First-principles data

| Formula | Symmetry | System | expt. | Functional | Result |
|---|---|---|---|---|---|
| D019 Fe$_{3}$Sn | P6$_{3}$/mmc, No. 194 | - | ordered moment = 2.27 μB (single crystal, for Fe, 2 K, SQUID saturation magnetisation per Fe) | DFT-LDA | DOS near E$_{F}$ (about ±0.2 eV) 0.740 states/eV per atom; spin polarization around the Fermi energy -9.09 %; maximum local spin moment 2.232 μB |
| Ti$_{3}$Cu$_{2}$ | I4/mmm, No. 139 | - | - | DFT-LDA | DOS near E$_{F}$ (about ±0.2 eV) 0.996 states/eV per atom |
| MgBe$_{2}$Sb$_{2}$ | P$\bar{3}$m1, No. 164 | - | - | GGA-PBEsol | DOS near E$_{F}$ (about ±0.2 eV) 0.090 states/eV per atom |
| Ti$_{2}$HfZn | I4/mmm, No. 139 | keeping the Ti$_{2}$NbZn lattice | - | GGA-PBEsol | DOS near E$_{F}$ (about ±0.2 eV) 0.757 states/eV per atom; Fermi velocity averaged over the Fermi surface 2.405 10⁵ m/s; intraband plasma frequency ω$_{p}$ (isotropic average) 2.787 eV; in-plane Drude plasma frequency 2.803 eV; c-axis unscreened plasma energy 2.755 eV; ρ × λ (directional average) 21.62 10⁻¹⁶ Ω m² |
| K2NiF4-type Sr$_{2}$VO$_{4}$ | - | - | - | r²SCAN+D3(BJ)-ATM | DOS near E$_{F}$ (about ±0.2 eV) 0.275 states/eV per atom; spin polarization around the Fermi energy 96.40 %; maximum local spin moment 0.853 μB |
| SrPdP | I41md | -0.5% uniaxial strain along [100] | - | DFT-LDA | DOS near E$_{F}$ (about ±0.2 eV) 0.411 states/eV per atom; strain energy 0.162 meV/atom; uniaxial tensile stress (negative in compression) -0.494 GPa |
| BaAgCu | P$\bar{6}$m2, No. 187 | - | - | r2SCAN meta-GGA | DOS near E$_{F}$ (about ±0.2 eV) 0.415 states/eV per atom; Fermi velocity averaged over the Fermi surface 5.629 10⁵ m/s; intraband plasma frequency ω$_{p}$ (isotropic average) 4.058 eV; in-plane Drude plasma frequency 4.391 eV; c-axis unscreened plasma energy 3.292 eV; ρ × λ (directional average) 21.76 10⁻¹⁶ Ω m² |
| MgRhPtAl | F$\bar{4}$3m, No. 216 | - | - | r²SCAN+SOC | DOS near E$_{F}$ (about ±0.2 eV) 0.433 states/eV per atom; Fermi velocity averaged over the Fermi surface 4.666 10⁵ m/s |